Calculated properties

Task: estimate the PBEsol result for Ru3CoAl4 (space group I4/mmm).
Answer: density of states within about 0.2 eV of the Fermi level 0.660 states/eV per atom

Q: What does vdW-DF give for Ni$_3$PdTi$_2$HfSb$_4$ (space group Pm)?
A: The density of states within about 0.4 eV of the Fermi level is 0.480 states/eV per atom.

Task: estimate the DD-RSH-CAM result for Cd$_2$PbSSe$_2$ (space group Cm).
Answer: calculated smallest direct gap 2.905 eV

Task: estimate the vdW-DF2 result for Al$_5$N$_4$P (space group I-4m2).
Answer: density of states within about 0.2 eV of the Fermi level 0.031 states/eV per atom

Q: What does r2SCAN+D3(BJ) give for Sc$_3$SiS$_2$ (space group Immm)?
A: The volume is 18.4 Å³/atom.

Q: What does PET-MAD-S 1.6 (machine-learned potential) give for Pt$_3$Ti$_2$ (space group Cmcm) (+1.6% uniaxial strain along [001])?
A: The energy relative to the unstrained cell is 2.796 meV/atom and the uniaxial stress, positive in tension is 3.594 GPa.

Q: What does SCAN give for CuMgSTe (space group P4/mmm) (at 3 GPa)?
A: The density of states within about 0.2 eV of the Fermi level is 0.379 states/eV per atom and the mean Fermi velocity is 5.403 10⁵ m/s.

Q: What does PET-OMat-S (machine-learned potential) give for Sc4SnSe3 (space group Cmmm)?
A: The volume is 21.9 Å³/atom.

Task: estimate the r²SCAN result for In$_3$PAs$_2$ (space group Immm).
Answer: formation energy -0.13 eV/atom

Task: estimate the HSE06 result for Al$_7$Cu$_6$Co (space group P2/m) (+0.75% biaxial strain in the (001) plane) (remark: doubtful: the k-mesh, or the interpolation on it, may be too coarse).
Answer: density of states within about 0.4 eV of the Fermi level 0.186 states/eV per atom

Task: estimate the PET-OMAD-S+D3(BJ) (machine-learned potential) result for ordered Ga$_{0.875}$Al$_{0.125}$As$_{0.25}$Sb$_{0.75}$ (space group Pm).
Answer: elastic Debye temperature 255.1 K

Task: estimate the PBEsol result for Ga$_4$Mn$_3$ (space group Immm).
Answer: density 7.733 g/cm³, mean distance to the nearest neighbour 2.482 Å, lattice constant a 2.707 Å, lattice constant b 4.043 Å, lattice constant c 17.41 Å and mean distance from the Ga site to its first shell of neighbours 2.506 Å

Q: What does PET-OMat-S (machine-learned potential) give for GaCu$_2$CoSc$_4$ (space group R-3m)?
A: The lowest optical phonon at the zone centre (negative if imaginary) is 84.94 cm⁻¹.

Task: estimate the PBEsol result for In$_2$CuPt$_2$MnTi$_2$ (space group P-4m2).
Answer: net magnetic moment 0.24 μB/atom

Task: estimate the rMS-RPBEl result for PbSnFe (space group Ima2) (spins alternating (001) planes).
Answer: density of states within about 0.4 eV of the Fermi level 0.479 states/eV per atom and largest spin moment on one atom 2.576 μB

Task: estimate the HSE06 result for Zn$_3$AuSr$_4$ (space group Pmm2).
Answer: formation energy -0.31 eV/atom

Task: estimate the BEEF-vdW result for RbCl2 (space group I4/mmm).
Answer: hole mass (harmonic mean over directions) 2.216 m_e

Q: What does r2SCAN+D3(BJ) give for beta-As$_2$Te$_3$ (space group R-3m) (+0.8% uniaxial strain along [0001])?
A: The energy relative to the unstrained cell is 0.130 meV/atom and the uniaxial stress, positive in tension is 0.213 GPa.

Task: estimate the PBEsol result for Ga$_5$Ir$_2$ (space group C2/c) (-1% uniaxial strain along [010]).
Answer: volume 15.9 Å³/atom

Q: What does r2SCAN+rVV10 give for PdSBr (space group C2/m)?
A: The volume is 22.8 Å³/atom.

Task: estimate the HSE06 result for Be$_2$Cd$_3$Se$_4$Te (space group R3m).
Answer: calculated smallest direct gap 0.922 eV

Q: What does PBEsol give for Ti3Co2NiSi3 (space group P3m1)?
A: The formation energy is -0.54 eV/atom.

Q: What does PBEsol give for Ga$_2$Al$_5$P$_6$As (space group R3m)?
A: The mean electron effective mass is 0.33 m_e.

Task: estimate the r2SCAN+rVV10 result for cubic ZrPbO$_3$ (space group Pm-3m).
Answer: onset of strong absorption (10 per μm) 3.539 eV, reflectance at 589 nm 19.97 %, refractive index at 589 nm 2.616, extinction coefficient at 589 nm 0.000, refractive index at 193 nm 2.513 and extinction coefficient at 193 nm 2.002
In experiments on ZrPbO3 (Pbam), the refractive index is 2.18 (at 589 nm, middle principal value).

Q: What does PET-OMat-S (machine-learned potential) give for Pd$_2$FeMn$_3$ (space group P4/mmm) (remark: doubtful: it relaxed to a cell whose proportions differ from the given one's by over 8%)?
A: The formation energy is -0.06 eV/atom.

Q: What does rev-vdW-DF2 give for TiPt2S2Se4 (space group Cm) (on the lattice of ZrPt2S2Se4)?
A: The mean electron effective mass is 0.44 m_e.

Task: estimate the PET-OMAD-S (machine-learned potential) result for PbPd$_6$Sb (space group P4/mmm).
Answer: shear modulus (Hill average) 52.41 GPa, Young's modulus (Hill average) 140.7 GPa, elastic constant C11 221.7 GPa, elastic constant C12 106.8 GPa, elastic constant C13 118.0 GPa and elastic constant C33 208.6 GPa

Task: estimate the LDA result for CoAg$_2$I$_4$ (space group P-42m) (spins parallel) (remark: doubtful: it relaxed to a cell whose proportions differ from the given one's by over 8%).
Answer: volume 33.9 Å³/atom

Q: What does vdW-DF give for VC (space group P6$_3$/mmc) (started as wurtzite)?
A: The volume is 11.0 Å³/atom.
Experiment gives VC (Fm-3m) a volume of 9.14 Å³/atom (diffraction).

Q: What does PBEsol give for Ni$_2$ZrSi$_3$ (space group I4/mmm)?
A: The formation energy is -0.78 eV/atom.

Task: estimate the OFR2 result for HgIn$_4$Te$_3$ (space group Pmmm).
Answer: density of states within about 0.4 eV of the Fermi level 0.423 states/eV per atom

Task: estimate the PBEsol result for Bi$_2$Hf$_6$P (space group P-62m) (remark: doubtful: two programs disagree under PBEsol).
Answer: refractive index at 589 nm 3.630